Calculated properties

With PBE, we obtain for a sheet of WMoSe4 a calculated E_g (direct) of 1.454 eV. With PBEsol, we obtain for Cs4Au6S5 in #157 (uniaxial strain ∥ [11-20]: -1.5%, transverse dimensions constant) a calculated E_g (direct) of 2.242 eV. Calculations on AlB3P4 in #25 with revTPSS yield a calculated E_g (direct) of 1.011 eV. With PBE0@PBE, we obtain for HfSiO4 in #14 a calculated E_g (direct) of 5.792 eV. With HSE06, we obtain for YGa2N3 in #164 a calculated E_g (direct) of 2.517 eV. With HSE06@PBE, we obtain for WMoS2Se2 in Pm (-4.5% biaxial strain in the (001) plane, other dimensions held) a calculated E_g (direct) of 1.635 eV. As measured, WMoS2Se2 (alloy, P63/mmc) has an optical gap of 1.74 eV (nanostructure, UV-Vis absorbance). Calculations on wurtzite MgTe in P63mc (+1% biaxial strain in the (0001) plane) with PBE yield a calculated E_g (direct) of 2.258 eV. In experiments on unstrained MgTe (β, wurtzite, P63mc), the band gap is 3.49 eV (direct). Calculations on Pt3ZnO6 in #65 with rSCAN yield a calculated E_g (direct) of 0.499 eV. Calculations on Cs2AgGaCl6 in #164 (+2.4% uniaxial strain parallel to [0001]) with HSE06@PBE yield a calculated E_g (direct) of 3.947 eV. With r2SCAN, we obtain for ordered Sc0.25Ga0.5Al0.25N in #156 (+3.6% biaxial strain in (0001), no Poisson relaxation) a calculated E_g (direct) of 2.320 eV. With r2SCAN, we obtain for Sr2PH in P4/mmm (on the lattice of Sr2AsH) (remark: doubtful: the gap is so narrow that the bands may be crossed or inverted) a calculated E_g (direct) of 0.966 eV. With HSE06, we obtain for Ca2AuAs in #225 (under biaxial strain of +1.5% in the (110) plane) a calculated E_g (direct) of 0.348 eV. With HSE06@PBE, we obtain for ordered Na0.5Li0.5NbO3 in #146 (under biaxial strain of -1.2% in the (0001) plane) a calculated E_g (direct) of 5.151 eV. Calculations on a sheet of Cd2SSe with HSE03 yield a calculated E_g (direct) of 2.345 eV. With HSE06@PBE, we obtain for GaB2N2P in P3m1 a calculated E_g (direct) of 1.694 eV. With HSE03, we obtain for wurtzite InP in #186 a calculated E_g (direct) of 1.395 eV. In experiments on InP (P63mc), the band gap is 1.42 eV (nanostructure, 300 K, photoluminescence). With TPSS, we obtain for Pb4SnS3Te2 in #107 (remark: doubtful: the gap is so narrow that the bands may be crossed or inverted) a calculated E_g (direct) of 0.122 eV. With WC, we obtain for scheelite SrWO4 in #88 (under biaxial strain of -3% in the (001) plane) a calculated E_g (direct) of 4.375 eV. With PBEsol, we obtain for willemite-II Si3N4 in #220 (under biaxial strain of -3% in the (111) plane) a calculated E_g (direct) of 3.973 eV. In experiments on unstrained Si3N4 (cubic spinel, Fd-3m), the band gap is 4.8 eV (powder, soft X-ray absorption and emission spectroscopy). With PBE+D2, we obtain for InAlPAs in P3m1 (-2.4% biaxial strain in the (0001) plane, other dimensions held) a calculated E_g (direct) of 0.700 eV. With HSE03, we obtain for R8 Si in R-3 (remark: doubtful: the gap is so narrow that the bands may be crossed or inverted) a calculated E_g (direct) of 1.361 eV. When Si (diamond, Fd-3m) is measured, the smallest direct gap is 3.3 eV (300 K). Calculations on BaZnOS in Cmcm with HSE06 yield a calculated E_g (direct) of 3.693 eV. Calculations on HfSi3C4 in #156 (under 3 GPa) with mBJ yield a calculated E_g (direct) of 1.551 eV. With LDA, we obtain for 24R-SiC (-0.75% uniaxial strain parallel to [11-20]) a calculated E_g (direct) of 2.819 eV. As measured, unstrained SiC (cubic, F-43m) has a smallest direct gap of 6.0 eV (300 K).